Experiment gives unstrained GaAs (F-43m) a band gap of 1.42 eV (300 K). Calculations on GaAs (gallium arsenide) (I-4m2, tetragonal) (at a (001) biaxial strain of +1%) with RPBE yield a calculated widest gap near the Fermi level of 0.223 eV and a calculated gap between filled and empty levels of 0.223 eV.
Calculations on ordered Sn0.5Si2.5N4 (R-3m, rhombohedral) with HSE06@PBE yield a calculated widest gap near the Fermi level of 3.839 eV and a calculated gap between filled and empty levels of 3.839 eV.
Calculations on ordered Sn0.5Si0.5O2 (C222_1, orthorhombic) with HSE yield a calculated widest gap near the Fermi level of 4.734 eV and a calculated gap between filled and empty levels of 4.734 eV.
Experiment gives NiF2 (P42/mnm) a band gap of 9.0 eV and an ordered moment of 2 μB (rutile, for Ni). With PBE0, we obtain for rutile NiF2 (P42/mnm) a calculated widest gap near the Fermi level of 6.782 eV, a calculated gap between filled and empty levels of 6.782 eV and a largest spin moment on one atom of 1.752 μB.
With AM05, we obtain for Hf3SSe5 (P3m1, trigonal) a calculated widest gap near the Fermi level of 0.415 eV and a calculated gap between filled and empty levels of 0.415 eV.
When undoped GaSr2SbO6 (I4/m) is measured, the band gap is 3.52 eV (powder, 295 K, diffuse reflectance). With TPSS, we obtain for Pb_{Ga} in GaSr2SbO6 (P4/mbm, tetragonal) (substitution level 1/4) a calculated widest gap near the Fermi level of 0.888 eV and a calculated gap between filled and empty levels of 0.000 eV.
With B3LYP, we obtain for Zn substituting for Cu in CsCuO2 (Cmcm) (12.5% Zn) (remark: doubtful) a calculated widest gap near the Fermi level of 2.296 eV.
In experiments on undoped Si (crystalline, Fd-3m), the band gap is 1.1 eV. Calculations on Sb_{Si} in diamond cubic silicon (substitution level 1/54) with GGA-PBEsol yield a calculated widest gap near the Fermi level of 0.471 eV and a calculated gap between filled and empty levels of 0.000 eV.
With HSE06@PBE, we obtain for Ge_{Mg} (q = 0) (site 1 of 2) in Mg4GeSiO8 (P3m1, trigonal) (supercell of 28 atoms) a calculated widest gap near the Fermi level of 3.257 eV and a calculated gap between filled and empty levels of 3.257 eV.
With r²SCAN, we obtain for a neutral Al vacancy (site 3 of 5) in GaAl5P6 (Cm) (36-atom cell) a calculated widest gap near the Fermi level of 1.100 eV and a calculated gap between filled and empty levels of 0.308 eV.
As measured, MoS1.5Se0.5 (alloy, P63/mmc) has an optical gap of 1.79 eV (1 layer, photoluminescence). Calculations on Ga_{Mo} (next to 6 S) in ordered MoS1.5Se0.5 (R3m, rhombohedral) (substitution level 1/8) with optB88-vdW yield a calculated widest gap near the Fermi level of 0.671 eV and a calculated gap between filled and empty levels of 0.000 eV.
Calculations on a free-standing 2D crystal of ordered W0.5Mo0.5Se2 with WC yield a calculated widest gap near the Fermi level of 1.619 eV and a calculated gap between filled and empty levels of 1.619 eV.
With MS2, we obtain for Sb substituting for Se in BeCdSeTe (P3m1) (25% Sb) a calculated widest gap near the Fermi level of 0.995 eV and a calculated gap between filled and empty levels of 0.000 eV.
Experiment gives GaAl2N3 (alloy, P63mc) a band gap of 4.87 eV (film, optical transmittance and reflectance). With HSE06@PBE, we obtain for a neutral Ga-on-Al antisite (site 3 of 4) in GaAl2N3 (P3m1) (48-atom cell) a calculated widest gap near the Fermi level of 4.078 eV and a calculated gap between filled and empty levels of 4.078 eV.
In experiments on MgTe (F-43m), the band gap is 3.67 eV (2 K). Calculations on MgTe (magnesium telluride) (F-43m, cubic) with WC yield a calculated widest gap near the Fermi level of 2.645 eV and a calculated gap between filled and empty levels of 2.645 eV.
With HSE, we obtain for P_{Se} (next to 3 Mg and 1 Zn) in ordered Mg0.5Zn0.5Se (R3m, rhombohedral) (12.5% P-doped) a calculated widest gap near the Fermi level of 1.936 eV, a calculated gap between filled and empty levels of 0.000 eV, a net spin moment of the cell of 0.981 μB and a largest spin moment on one atom of 0.302 μB.